Simulation summary

## Li4Mn4PAs3 (P4mm, No. 99)
PET-OMat-S (machine-learned potential) results
VRH shear modulus G: 36.93 GPa
VRH Young's modulus: 93.26 GPa
Hill-averaged Poisson ratio: 0.263
longitudinal acoustic velocity (polycrystalline average): 4.900 km/s
shear sound speed (polycrystalline): 2.780 km/s
Debye characteristic temperature from elastic data: 376.8 K

## nickeline (nickel arsenide)
PBE results
in-plane ρλ product: 8.365 10⁻¹⁶ Ω m²
out-of-plane (c-axis) ρλ product: 7.789 10⁻¹⁶ Ω m²

## ScAlN2 (Pna2_1, No. 33)
r2SCAN results
calculated band-gap energy: 3.42 eV

## Cd5Be2S7 (R3m, No. 160)
PET-OMat-S (machine-learned potential) results
E_form: -0.64 eV atom⁻¹

## Ho2NdMn13B2 (C222)
PBE results
cell volume per atom: 13.9 A^3/atom

## Au2SO4 (Fddd)
PBE+D3(BJ) results
cell volume per atom: 16.4 A^3/atom

## cubic BaZrO3 (Pm-3m), +2.4% uniaxial strain along [111]
revPBE results
lowest ω_opt(Γ) (< 0 if imaginary): 68.36 cm^-1

## HfPtSi (F-43m, No. 216)
LAK results
cell volume per atom: 18.9 A^3/atom
expt.: HfPtSi (Pnma): volume = 15.91 Å³/atom (diffraction)

## Zr2CSn MAX phase (P6_3/mmc, No. 194), +0.75% biaxial strain in the (0001) plane
revTPSS results
calculated band-gap energy: 0.00 eV

## Ru2CoPtSi8 (R-3m, No. 166)
LDA results
N(E) within ~0.4 eV of E_F: 0.417 states/eV per atom

## SnSi3C4 (P3m1, No. 156)
HSE06 results
calculated smallest valence-to-conduction band gap at the same k-point: 3.563 eV

## Ga3Al2InSb6 (Cm, No. 8)
PBEsol+D3 results
N(E) within ~0.4 eV of E_F: 0.396 states/eV per atom

## GeMo3C3Sn (P3m1, No. 156), at 5 GPa
PBE results
N(E) within ~0.2 eV of E_F: 0.531 states/eV per atom

## In5N2Sb3 (I-4m2, No. 119), +0.8% biaxial strain in the (001) plane
PBE results
calculated band-gap energy: 0.00 eV

## W3SnS5Se3 (P3m1, No. 156)
LDA results
N(E) within ~0.4 eV of E_F: 0.174 states/eV per atom

## SnSi3 (P-4m2, No. 115), +1.5% biaxial strain in the (001) plane
LDA results
remark: without LO-TO splitting
highest phonon wavenumber at q = 0 (without LO–TO splitting): 447 cm^-1